Computed values

PET-OMat-S (machine-learned potential) predicts that cubic MgRhCuSn (F-43m, cubic) has a G_VRH of 27.90 GPa, an aggregate Young's modulus Y (VRH) of 77.34 GPa, a stiffness matrix element C11 of 121.9 GPa, a stiffness matrix element C12 of 108.6 GPa, a stiffness matrix element C44 of 64.50 GPa and a Poisson's ratio νH in the Hill approximation of 0.386.
PBEsol gives RbCsNa2SeS (Imm2) a formation energy per atom of -1.10 eV atom⁻¹.
r²SCAN predicts that BaCaGeS4 (P21/m) has a directional harmonic mean hole mass ⟨1/mh*⟩⁻¹ of 0.798 mₑ.
PBEsol gives trigonal GaAl2As3 (P3m1, trigonal) a computed band gap of 1.07 eV.
rVV10 predicts that HfSnSe2Te2 (C2/m) (+1% biaxial strain in the (100) plane) has an atomic volume of 30.2 A^3/atom.
SOGGA11-X predicts that MgHgTe2 (P-4m2) has a computed minimum direct band gap of 3.064 eV.
r2SCANh predicts that orthorhombic InS (Pnnm, orthorhombic) (-1.2% biaxial strain parallel to (100)) (remark: doubtful: the result may owe much to the strain of another method's geometry) has a computed minimum direct band gap of 2.747 eV. In experiments on unstrained InS (Pnnm), the smallest direct gap is 2.45 eV (single crystal, 290 K, electroreflectance).
PBEsol gives MgCd3Hg2S6 (P3m1) (-0.8% uniaxial strain along [11-20]) a computed band gap of 0.39 eV.